When a (100)-oriented surface of GaCo4Fe7 in Cmmm is calculated with DFT (r2SCAN), the surface energy is 2.3 J/m².
When chalcopyrite AlCuS2 is calculated with the study of doping limits (r²SCAN, against HSE06's band edges), the n-type doping limit below the conduction-band bottom is 1.47 eV and the p-type doping limit above the valence-band top is -0.28 eV.
We ran DFT (r2SCAN) on orthorhombic perovskite HfSrO3 in Pnma (spin-paired calculation) and found that its formation energy is -3.7 eV per atom. When HfSrO3 (Pnma) is measured, the formation enthalpy is -1784 kJ/mol (298 K, Kubaschewski's thermochemical tables).
When MnCa7Sr24O32 in R3m is calculated with PBE0, the formation energy is -2.8 eV per atom.
When LiCaAlF6 in P-31c is calculated with DFT (r2SCAN), the net magnetic moment is 0.0 μB per atom.
We ran r²SCAN+rVV10 on Ac2Ni2Cl in R-3m (remark: the magnetic order is undecided) and found that its net magnetic moment is 0.1 μB per atom.
When PbZnC8O8N12H20Cl4 in P-1 is calculated with HSE06+D3, the net magnetic moment is 0.0 μB per atom.
We ran DFT (PBEsol) on a (11-20)-oriented surface of Ga3CuTa2 in P63/mmc and found that its surface energy is 1.8 J/m².
When Bi2W3O16Te2 in C2/c is calculated with DD-r²SCANH with spin-orbit coupling, the calculated band gap is 4.4 eV.
When rock-salt BaTe is calculated with r²SCAN+rVV10, the net magnetic moment is 0.0 μB per atom.
When the (010) surface of Ti4C3 in Cmmm is calculated with DFT (r2SCAN), the adsorption energy of whole NH3 in r2SCAN is -0.84 eV.
When NiCa2TeO6 in P21/c is calculated with r²SCAN+U+rVV10, the largest atomic moment is 1.71 μB, the magnetisation is 0.00 T and the lead of parallel spins over the best other order is -6 meV per magnetic atom.